DFT results

According to PBEsol, w-BN ((10$\bar{1}$0) biaxial strain, ε = +1%) (remark: without LO-TO splitting) has a highest optical phonon frequency at Γ of 1104 cm-1. Experimentally, unstrained BN (hexagonal, AA' stacking, P63/mmc) has a highest zone-centre phonon of 1366 cm⁻¹ (Raman spectroscopy).
At the PBEsol level, moissanite-6H (SiC) (under uniaxial strain of -1.5% in the [0001] direction) (remark: without LO-TO splitting) shows a highest optical phonon frequency at Γ of 958 cm-1. When unstrained SiC (3-layer polytype, F-43m) is measured, the highest zone-centre phonon is 795 cm⁻¹ (Raman).